[SCAN+rVV10] CaScPt2Ga2 in P-3m1: volume = 18.8 Å³/atom
[CHGNet 0.3.0 (machine-learned potential)] ordered In0.8Al0.2P0.2As0.8 in Imm2, P = 1.5 GPa: volume = 26.8 Å³/atom
[MACE-MPA-0 (machine-learned potential)] GaSiP in R3m: volume = 20.7 Å³/atom
[rVV10] ordered PtTe0.5S1.5 in P-3m1: volume = 21.6 Å³/atom
[HSE12s] YIrAl2 in Cmcm: volume = 18.9 Å³/atom
[PBEsol] NbC in Cmcm: volume = 12.0 Å³/atom [experiment: NbC (Fm-3m): volume = 11.16 Å³/atom (diffraction)]
[B1WC] ordered Cd0.75Hg0.25S0.5Te0.5 in P3m1: volume = 29.2 Å³/atom
[PBEsol] TaAs2 (tantalum diarsenide) in P6422: volume = 16.4 Å³/atom
[PBEsol] ordered Mg0.5Cd0.5S in I41/amd: volume = 18.7 Å³/atom
[PET-OMAD-S (machine-learned potential)] SrZrAg2Zn2 in P-3m1: volume = 21.3 Å³/atom
[r2SCAN] rhombohedral double perovskite Ba2BiTaO6: volume = 15.8 Å³/atom
[r2SCAN] HfFeGa5 in P4/mmm, uniaxial [100] strain of -3.6%: volume = 15.4 Å³/atom
[PBEsol] Ag3SF2 in C2/m: volume = 15.6 Å³/atom
[rev-vdW-DF2] PbO (lead(II) oxide) in P63mc: volume = 23.0 Å³/atom [experiment: PbO (P4/nmm): volume = 19.84 Å³/atom (diffraction)]
[PBEsol] NaBeAs in P63/mmc: volume = 18.5 Å³/atom [experiment: volume = 18.85 Å³/atom (diffraction)]
[HISS] ordered Zr0.5Ti0.5Ge0.5Si1.5 in C2: volume = 15.4 Å³/atom
[r2SCAN] TaMoB2 in Amm2: volume = 10.8 Å³/atom
[HSE06] ordered Al0.25In0.75P0.5Sb0.5 in Cm: volume = 28.4 Å³/atom
[PBEsol] Ba2Nb2O7 in C2/m, uniaxial [010] strain of -1.5%: volume = 19.9 Å³/atom
[PBEsol] ordered Al2As0.5Sb0.5Bi in P2/m, P = 1 GPa: volume = 22.7 Å³/atom
[PBEsol+D3] ordered CdSe0.25Te0.75 in Pm: volume = 31.8 Å³/atom
[SCAN] TaTiMoRh in P4mm: volume = 15.5 Å³/atom
[SevenNet-0 (machine-learned potential)] NaRhF6 in R-3 (remark: doubtful: it relaxed to a cell whose proportions differ from the given one's by over 8%): volume = 15.8 Å³/atom
[LDA] BeIn2SnAs2P2 in C2: volume = 23.1 Å³/atom
[optB88-vdW] Sr4SbPBr2 in I-4m2, at 4 GPa: volume = 30.8 Å³/atom
[r2SCAN+SOC] MgLaCuP2 in P3m1, -1.6% biaxial strain in the (11-20) plane: volume = 20.2 Å³/atom
[r2SCAN] TaTiMo2 in Cmmm: volume = 16.3 Å³/atom
[PBEsol] CdAg5 in P4/mmm: volume = 17.1 Å³/atom
[PBEsol] HgSnSe2 in P4/mmm: volume = 24.4 Å³/atom
[PBEsol] Co4NiPtGa6 in I4/mmm: volume = 12.1 Å³/atom
[r2SCAN] PtSi2 in Pnnm: volume = 16.0 Å³/atom
[Stillinger-Weber (force field)] ordered CdSe0.4Te0.6 in R3m: volume = 31.4 Å³/atom